Simulation summary

Q: What does HSE06 give for MgLa2O4 (Cmce)?
A: The mean electron effective mass is 1.01 electron masses.

Task: estimate the HSE06+D3 result for C4H8N3O4P (P1) (at 4.5 GPa).
Answer: lattice constant a 4.450 Å, lattice constant b 5.938 Å, lattice constant c 6.266 Å, density 2.011 g/cm³, mean distance to the nearest neighbour 1.151 Å and shortest distance from P to its first shell of neighbours 1.381 Å
Measurements on C4H8N3O4P (P1) find a = 4.562, b = 6.474, c = 6.593 Å (single crystal, 293 K, single-crystal X-ray diffraction, on the paper's own axes).

Task: estimate the r2SCAN result for Co4ZnSi3 (R3) (under biaxial strain of -2.4% in the (0001) plane).
Answer: strain normal to the (0001) plane 1.817 %

Task: estimate the r2SCAN result for Li4HF3 (Pm-3m) (-1.5% axial strain in the [111] direction) (remark: doubtful: two programs disagree under PBEsol).
Answer: mean electron effective mass 1.35 electron masses

Task: estimate the PBEsol result for Fe2VCSn (P4/mmm) (remark: not the ground state).
Answer: net magnetic moment 0.63 μB per atom

Task: estimate the PET-MAD-S 1.6 (machine-learned potential) result for Pb2NbN3 (C2/c).
Answer: shear modulus (Hill average) 26.19 GPa, Young's modulus (Hill average) 66.98 GPa, Poisson's ratio (Hill average) 0.279, longitudinal speed of sound in a polycrystal 3.210 km/s, transverse speed of sound in a polycrystal 1.778 km/s and elastic Debye temperature 223.6 K

Q: What does PBEsol give for Mn16GaGe (C2/m)?
A: The formation energy is -0.05 eV per atom.

Task: estimate the LAK result for CaReSb2 (P4/nmm) (lattice fixed to that of CaMnSb2).
Answer: density of states within about 0.2 eV of the Fermi level 0.571 states/eV per atom

Q: What does rVV10 give for C2H4N2S2 (P21/c) (pressurized to 4 GPa)?
A: The volume is 10.3 Å³ per atom.

Task: estimate the HSE06 result for LaAgTiO4 (P4/nmm) (pressurized to 12 GPa).
Answer: volume 12.3 Å³ per atom
As measured, LaAgTiO4 (P4/nmm) at ambient pressure has a volume of 13.31 Å³/atom (diffraction).

Task: estimate the PET-OMat-S (machine-learned potential) result for La3NbO7 (Pnma).
Answer: volume 15.5 Å³ per atom
Measurements on it find a volume of 14.94 Å³/atom (diffraction).

Q: What does PBEsol+DMFT give for ZrNbN (P4/nmm)?
A: The largest lasting moment of a d shell in the paramagnet is 0.107 μB, the largest instantaneous moment of a d shell is 1.709 μB and the mass enhancement of the quasiparticles is 1.070.

Task: estimate the PBEsol result for PtN2 (Pa-3) (+1% uniaxial strain along [001]).
Answer: computed smallest direct gap 1.718 eV

Q: What does HSE06 give for Cd3ZnS3Te (P3m1) (pressurized to 2 GPa)?
A: The computed smallest direct gap is 0.655 eV.

Task: estimate the RPA@PBEsol result for HfPdCo (I4mm) (remark: doubtful: it includes the strain energy of another functional's geometry).
Answer: formation energy -0.41 eV per atom

Q: What does PBEsol give for BeZnPb2As4 (I-42m)?
A: The volume is 24.7 Å³ per atom.

Q: What does r²SCAN+rVV10 give for V11Mn (Immm)?
A: The volume is 12.9 Å³ per atom.

Q: What does SevenNet-0 (machine-learned potential) give for BaScSiF (P4/nmm)?
A: The formation energy is -1.71 eV per atom.

Q: What does PBEsol give for Mn3Sn (P63/mmc) (pressurized to 4 GPa)?
A: The density of states within about 0.2 eV of the Fermi level is 1.112 states/eV per atom, the spin polarisation near the Fermi level is 29.96 %, the largest spin moment on one atom is 1.619 μB, the magnetocrystalline anisotropy (positive for an easy axis) is -0.094 meV/atom, the magnetocrystalline anisotropy per volume (positive for an easy axis) is -1.160 MJ/m³ and the orbital moment of the most magnetic element is 0.019 μB.
In experiments on Mn3Sn (P63/mmc) at ambient pressure, the ordered moment is 3 μB (for Mn, by neutron diffraction).

Task: estimate the HSE06+D3(BJ) result for C22H32Te4 (P-1).
Answer: computed smallest direct gap 1.464 eV and hole mass (harmonic mean over directions) 1.094 m_e

Q: What does r2SCAN give for Ni4Au5 (I4/mmm) (remark: doubtful: it includes the strain energy of another functional's geometry)?
A: The formation energy is 0.13 eV per atom.

Q: What does r²SCAN+D3(BJ) give for Mg2Ga2S5 (P-3m1) (under biaxial strain of -1% in the (0001) plane)?
A: The energy relative to the unstrained cell is 2.125 meV/atom and the mean in-plane stress, positive in tension is -1.641 GPa.

Task: estimate the PET-MAD-S 1.6 (machine-learned potential) result for HfNi4S4 (I-42m) (under biaxial strain of +1% in the (110) plane).
Answer: energy relative to the unstrained cell 1.399 meV/atom and mean in-plane stress, positive in tension 1.389 GPa

Q: What does r2SCAN give for MnRhAsO (Pmmn) (UUDD spin arrangement)?
A: The net magnetic moment is 0.00 μB per atom.

Task: estimate the r2SCAN result for Ag2ZnSiS4 (Pc) (+1.5% axial strain in the [010] direction).
Answer: hole mass (harmonic mean over directions) 0.908 m_e, energy relative to the unstrained cell 0.765 meV/atom and uniaxial stress, positive in tension 0.833 GPa

Q: What does r2SCAN give for MgZr3Ir2NiIn2 (Amm2)?
A: The bulk modulus is 142 GPa.

Q: What does r2SCAN give for SrCaMg2Zn2Ge4 (C222) (+2% uniaxial strain along [001])?
A: The longest distance from Ca to its first shell of neighbours is 3.526 Å and the mean transverse strain is -0.548 %.

Q: What does HSE06 give for Au2MoO4 (Fd-3m)?
A: The density is 8.667 g/cm³, the mean distance to the nearest neighbour is 1.987 Å, the lattice constant a is 9.469 Å and the mean distance from the Au site to its 6 nearest neighbours is 2.543 Å.

Task: estimate the r2SCAN result for KMoOsO6 (P312) (lattice fixed to that of KCrOsO6) (remark: doubtful: two programs disagree under PBEsol).
Answer: net magnetic moment 0.33 μB per atom

Task: estimate the HSE06 result for Zn2SSe (I-42d).
Answer: computed band gap 2.92 eV

Task: estimate the LDA result for TiSHBr (R3m) (on the lattice of TiSHCl).
Answer: hole mass (harmonic mean over directions) 1.349 m_e

Task: estimate the r2SCAN result for RuPd3Co2Si3 (Amm2).
Answer: net magnetic moment 0.38 μB per atom